According to LDA, TiSi₄C₅ in #160 (at 4 GPa) has an electron effective mass of 1.08 m_e.
In the lab, GeZrO4 (I41/a) shows a bulk modulus of 238 GPa (high-pressure angle-dispersive powder X-ray diffraction). According to LDA, GeZrO4 in Cmmm has a bulk modulus of 238 GPa.
At the PBE level, ordered Ge₀.₅Sn₀.₅S₀.₅Te₀.₅ in #123 shows a volume of 26 Å³/atom.
At the PBEsol level, CaH₂GeO₄ in #122 shows a hole mass (harmonic mean over directions) of 2.567 m_e.
According to PBE, ordered Mg₀.₅Zn₀.₅O in #40 has a volume of 13 Å³/atom.
At the PBEsol level, ZrTaC2 in Pmmm shows a formation energy of 0.1 eV/atom.
At the PET-OMat-S (machine-learned potential) level, SnFe₃ in #221 shows a lowest optical phonon at the zone centre (negative if imaginary) of 134.3 cm⁻¹.
In experiments on AlSb (F-43m), the band gap is 1.65 eV (zincblende). At the GW (G₀W₀@PBE) level, B3 aluminum antimonide shows a theoretical band gap of 1.6 eV.
At the r2SCAN level, PbBiO3 in Pm-3m (remark: doubtful: it includes the strain energy of another functional's geometry) shows a formation energy of -1.0 eV/atom.
At the PET-OMat-S (machine-learned potential) level, MoNb5N6 in P-6m2 shows a bulk modulus of 321 GPa.
According to rigid-ion Morse (force field), cubic BaTiO3 in Pm-3m (+1.6% biaxial strain in the (001) plane, other dimensions held) has an energy relative to the unstrained cell of 6.936 meV/atom and a mean in-plane stress, positive in tension of 5.185 GPa.
At the PBE level, CoInK₂F₆ in #225 shows a volume of 16 Å³/atom.
At the r2SCAN level, Cu₂Te (copper(I) telluride) in #63 shows a volume of 21 Å³/atom.
At the MACE-MPA-0 (machine-learned potential) level, Pt₂SnTiS₈ in #12 (+1.2% biaxial strain in the (001) plane) shows a volume of 22 Å³/atom.
Experimentally, BiO2 (monoclinic, C2/c) at ambient pressure has an optical gap of 2.0 eV (powder, UV-Vis diffuse reflectance). According to LAK, BiO₂ (bismuth dioxide) in #136 (at 4 GPa) has a theoretical band gap of 0.0 eV.
Experimentally, unstrained SrTiO3 (cubic perovskite, Pm-3m) has a highest zone-centre phonon of 546 cm⁻¹ (earlier experimental reports). At the PBE level, cubic strontium titanate (+2% biaxial strain in the (110) plane, other dimensions held) (remark: without LO-TO splitting) shows a highest zone-center phonon of 486 cm-1.